DFT results

With HSE, we obtain for the Al_{Zr} defect (site 1 of 2) in Zr2WTi2C5 (R3m, rhombohedral) (substituted fraction x = 1/8) (remark: doubtful: the cell isn't fully relaxed) a substitution energy E_sub of 3.25 eV. Calculations on the (010) surface of SrPt2InSb (P21/m) (9.0 Å film) with GGA-PBEsol yield an electron work function of 3.83 eV. Calculations on the (100) surface of CaPt2GeSi (P4/nmm) (8.5 Å film) with GGA-PBEsol yield a specific surface energy of 1.07 J/m^2. With HSE, we obtain for a Cd5SSe2Te2(010) slab (Cm, monoclinic) (slab thickness = 6.6 Å) an ionisation energy of 5.98 eV. With GGA-PBEsol, we obtain for GdFeO3-type YTiO3 (remark: doubtful: differences from other cells or methods may come from unequal k-meshes, smearings or other settings) a maximum site-projected spin moment of 0.660 Bohr magnetons. In experiments on it, the ordered moment is 0.753 μB (for Ti, the component along the 7.6 Å axis, at 2 K, by neutron diffraction, on a powder). Calculations on a WRu3Si2(110) slab (P4/mmm, tetragonal) (slab thickness = 8.1 Å) with HSE (remark: doubtful) yield a near-Fermi-level density of states (DOS, window half-width ≈ 0.2 eV) of 0.262 states/eV per atom. With DFT-LDA, we obtain for the Bi_{Mg} (q = 0) defect in Mg4Bi3 (I-43d, cubic) (28-atom host supercell, Bi-rich regime) (remark: doubtful: it includes the strain energy of another functional's geometry) a defect formation enthalpy ΔH_f of 0.16 eV. Calculations on the (110) surface of CaYAuSn (F-43m) (5.2 Å film) with optB88-vdW yield a calculated smallest direct gap of 0.511 eV. With r²SCAN, we obtain for a Ca5Se4Te(001) slab (I4/m, tetragonal) (slab thickness = 9.0 Å) an E_vac − E_CBM of 2.37 eV. Calculations on a neutral Sr interstitial in SrSn2Se3 (P-3m1) (24-atom cell, from the pure elements) with MACE-MPA-0 (machine-learned potential) (remark: doubtful) yield a defect formation enthalpy ΔH_f of -0.83 eV. With DFT-LDA, we obtain for the (11-20) surface of IrB3 (P-6m2) (8.7 Å film) a near-Fermi-level density of states (DOS, window half-width ≈ 0.2 eV) of 0.417 states/eV per atom. Calculations on NaGeP (P63mc, hexagonal) with r2SCAN+rVV10 yield an average electron effective mass of 0.28 mₑ. With r2SCAN+D3(BJ)-ATM, we obtain for YLu2Sc3Pd6 (Immm, orthorhombic) a mean atomic volume of 19.0 A^3/atom. With r2SCAN+SOC, we obtain for the (100) surface of KTlS (P21/m) (22.2 Å film) an E_vac − E_CBM of 1.71 eV. Calculations on a neutral Pt-on-Al antisite (site 1 of 5) in Pt3Cu2Al10 (C2/m) (45-atom cell, from the pure elements) with GGA-PBEsol yield a defect formation enthalpy ΔH_f of 1.03 eV. With HSE, we obtain for a Mg3Pd2Ag3(10-10) slab (P-62m, hexagonal) (slab thickness = 18.8 Å) (remark: doubtful: it includes the strain energy of another functional's geometry) a specific surface energy of 1.20 J/m^2. With r²SCAN, we obtain for K2AgAuSeS (Cm, monoclinic) an average electron effective mass of 0.27 mₑ. With GGA-PBEsol, we obtain for Co2PtCu5 (Cmmm, orthorhombic) a near-Fermi-level density of states (DOS, window half-width ≈ 0.4 eV) of 0.917 states/eV per atom, a near-E_F spin polarization of -64.22 % and a maximum site-projected spin moment of 1.628 Bohr magnetons. With r²SCAN, we obtain for the Ba_{La} defect (14-fold site) in La5AgPb3 (P63/mcm, hexagonal) (substituted fraction x = 1/20) a substitution energy E_sub of 0.30 eV. Calculations on the As_{S} defect (site 2 of 3) in NbW2S3Te3 (Cm, monoclinic) (substituted fraction x = 1/9) with optB88-vdW (remark: doubtful: it includes the strain energy of another functional's geometry) yield a substitution energy E_sub of 1.92 eV. With HSE, we obtain for La3ZnIn2 (P4/mmm) a calculated band gap of 0.00 eV. Calculations on K2CdGeSe4 (I-42m, tetragonal) with HSE yield a ΔH_f of -0.91 eV per atom. Calculations on the Ag_{Sn} (q = 0) defect (site 2 of 3) in La2AgAu3Sn4 (P-4m2, tetragonal) (30-atom simulation cell) with HISS yield a near-Fermi-level density of states (DOS, window half-width ≈ 0.4 eV) of 0.286 states/eV per atom. Calculations on MgLu2B6 (P6/mmm, hexagonal) with PET-MAD-S 1.6 (machine-learned potential) yield a Voigt–Reuss–Hill shear modulus of 133.2 GPa, a polycrystalline Young's modulus (Hill) of 303.5 GPa, a C11 of 342.4 GPa, a C12 of 51.59 GPa, a C13 of 53.24 GPa and a C33 of 270.0 GPa.